First-principles data

compound; space group; system; functional; remark; result; lab value
GaPS2Se2; C2; -; TM; -; hole effective mass mh* harmonically averaged over directions 0.660 m₀; -
tetragonal CsCdSb; P4/nmm, #129; lattice fixed to that of CsCdAs; DFT (r2SCAN); without LO-TO splitting; ω_max(Γ) 160 cm⁻¹; -
SiGe2S6; Fdd2; -; GW (G0W0 from PBEsol); -; computed E_gap 3.89 eV; -
C49 zirconium disilicide; -; +1.5% [100] uniaxial strain; DFT (r2SCAN); -; "cell parameter a 3.744 Å; cell parameter along the b axis 14.79 Å; c 3.655 Å; mass per unit volume 4.837 g cm⁻³; average nearest-neighbor distance 2.581 Å; distance from silicon to the closest atom in its first coordination shell 2.393 Å"; "ZrSi2 (Cmcm): a = 3.72, b = 14.76, c = 3.67 Å (diffraction, on the paper's own axes); unstrained ZrSi2 (Cmcm): density = 4.9 g/cm³ (theoretical density)"
TiW2CN2; Amm2; -; DFT-PBEsol; -; average volume per atom 10.0 Å3/atom; -
rhombohedral BaPdCuSi; R3m, #160; -; DFT (r2SCAN); -; electron-phonon resistivity at 300 K 22.2 μΩ cm; -
rutile TiO2; P42/mnm; -; hybrid DFT (HSE06); -; average volume per atom 10.3 Å3/atom; volume = 10.39 Å³/atom (300 K, diffraction)
orthorhombic hafnium germanate; Cmmm, #65; +3% (001) biaxial strain, out-of-plane dimension fixed; DFT-PBEsol; -; computed E_gap 1.37 eV; -
tetragonal RhCu2In; P4/mmm, #123; -1.2% [001] uniaxial strain; SevenNet-l3i5 (machine-learned potential); -; "energy difference ΔE with respect to the unstrained lattice 0.396 meV/atom; axial stress under uniaxial loading (tensile positive) -0.700 GPa"; -
rhombohedral HgSbAs; R3m, #160; -; PET-OMat-S (machine-learned potential); doubtful: it relaxed to a cell whose proportions differ from the given one's by over 8%; average volume per atom 30.8 Å3/atom; -
MgYAlGe2; P3m1; -; DFT-PBEsol; doubtful; "unscreened plasma frequency along c 2.082 eV; c-axis resistivity–mean free path product 75.07 10⁻¹⁶ Ω m²"; -
HfZrNiS4; Cm; -; hybrid DFT (HSE06); -; "maximum zone-centre phonon frequency ω_max of the modelled cell 375.1 cm⁻¹; energy relative to the composition-weighted average of Zr2NiS4 and Hf2NiS4 in their Cm forms 1.733 meV/atom"; -
YCo2B2; Fddd; -; DFT (r2SCAN); -; ΔHf -0.49 eV/atom; -
rhombohedral NiSnF6; R-3, #148; at p = 5 GPa; hybrid DFT (HSE06); -; lowest ω_opt(Γ) (< 0 if imaginary) 159.4 cm⁻¹; -
orthorhombic Mg3ZnS4; Cmmm, #65; -; evGW@r²SCAN; -; computed lowest direct band-gap energy E_dir 3.328 eV; -
orthorhombic Li2GeSe2Te; Imm2, #44; -; DFT (r2SCAN); -; computed lowest direct band-gap energy E_dir 1.544 eV; -
rhombohedral BAl3Sb4; R3m, #160; -; DFT (r2SCAN); without LO-TO splitting; ω_max(Γ) 544 cm⁻¹; -
hexagonal PdZn5; P-62m, #189; -; r²SCAN+D3(BJ)-ATM; -; electronic DOS in a window of about ±0.2 eV centered on the Fermi energy 0.244 states/eV per atom; -
Cu2ZnGeSe2S2; C2; -; HSE03; -; computed E_gap 1.08 eV; Cu2ZnGeSe2S2 (alloy, I-4): band gap = 1.69 eV (film, external quantum efficiency edge)
orthorhombic Ni5As; Cmmm, #65; -; DFT-PBEsol; -; "longitudinal sound speed in the polycrystalline material 5.786 km s⁻¹; transverse wave speed cT in a polycrystalline solid 2.798 km s⁻¹; θD from the mean sound velocity 423.5 K"; -
monoclinic LiC2S2; C2/m, #12; -; DFT-PBEsol; doubtful; "average electronic part of the relative permittivity 5.900; long-wavelength index of refraction (isotropic average) 2.429"; -
tetragonal FrGaO2; I-42d, #122; -; hybrid DFT (HSE06); -; θD from the mean sound velocity 260.4 K; -
cubic Sc2HgIn; Fm-3m, #225; -; hybrid DFT (HSE06); -; average volume per atom 22.0 Å3/atom; -
orthorhombic YSc2GaN4; Cmmm, #65; (001) plane strained biaxially by -1.6%; PET-OMat-S (machine-learned potential); -; lowest ω_opt(Γ) (< 0 if imaginary) 80.80 cm⁻¹; -
trigonal Cd3ZnSe4; P3m1, #156; lattice fixed to that of Cd3ZnS4; LMBJ; -; computed E_gap 2.29 eV; -
orthorhombic WPd2; Immm, #71; -; EAM (force field); -; lowest ω_opt(Γ) (< 0 if imaginary) 82.97 cm⁻¹; -
IrPdCuGa; F-43m; -2% biaxial strain in the (001) plane; rev-vdW-DF2; -; average volume per atom 13.7 Å3/atom; -
TlSbF4; C2; -; DFT-PBEsol; -; "Hill shear modulus 5.39 GPa; isotropic Young's modulus in the Voigt–Reuss–Hill (VRH) scheme 14.26 GPa; Hill-averaged Poisson ratio 0.323; longitudinal sound speed in the polycrystalline material 1.899 km s⁻¹; transverse wave speed cT in a polycrystalline solid 0.972 km s⁻¹"; -
tetragonal KAgTe; P4/nmm, #129; -; DFT (r2SCAN); -; hole effective mass mh* harmonically averaged over directions 0.421 m₀; -
orthorhombic Mo2CSi; Imm2, #44; -; hybrid DFT (HSE06); -; average volume per atom 11.7 Å3/atom; -
cubic AgCu; Pm-3m, #221; -; hybrid DFT (HSE06); -; ΔHf 0.09 eV/atom; -
Ta2VAlN2; P4/nmm; -; DFT (r2SCAN); -; average volume per atom 11.8 Å3/atom; -